Computed values

Within PBEsol, Hf2SnSiO8 (No. 119) (remark: doubtful: two programs disagree under PBEsol) is found to have a low-frequency dielectric constant of 35. Experiment gives AlN (F-43m) a static permittivity of 8.07 (film, from the ellipsometric dielectric function). Within r2SCAN, zinc-blende AlN (+0.8% isotropic strain within the (001) plane) is found to have a low-frequency dielectric constant of 8. CdInAlO4 (No. 160) was studied in PBEsol (remark: doubtful), where its low-frequency dielectric constant equals 11. Al2PAs (P3m1) was studied in PBEsol, where its low-frequency dielectric constant equals 11. Within PBE, InBN2 (No. 160) (remark: doubtful) is found to have a low-frequency dielectric constant of 77. Al3PAs2 (I-4m2) (+1.2% uniaxial strain along [001]) was studied in PBE, where its low-frequency dielectric constant equals 11. Experiment gives unstrained AgCl (Fm-3m) a static permittivity of 12.3 (at 2 MHz). Within PBEsol, rock-salt AgCl (Fm-3m) (+3% biaxial strain in the (110) plane, other dimensions held) is found to have a low-frequency dielectric constant of 18. MgCdZnO3 (No. 44) (-3% axial strain in the [100] direction) was studied in PBE (remark: doubtful), where its low-frequency dielectric constant equals 10. Ga2AlPAs2 (No. 119) (-3.6% isotropic strain within the (100) plane) was studied in PBEsol (remark: doubtful), where its low-frequency dielectric constant equals 13. Experiment gives unstrained CuI (F-43m) a static permittivity of 6.5 (experimental value quoted from Hanson et al.). wurtzite CuI (No. 186) (+3% uniaxial deformation along [0001], cell otherwise fixed) was studied in PBE (remark: doubtful), where its low-frequency dielectric constant equals 8. Within PBE, CTiO4 (I41/amd) is found to have a low-frequency dielectric constant of 19. Within PBEsol, matlockite PbFCl (at p = 4 GPa) is found to have a low-frequency dielectric constant of 24.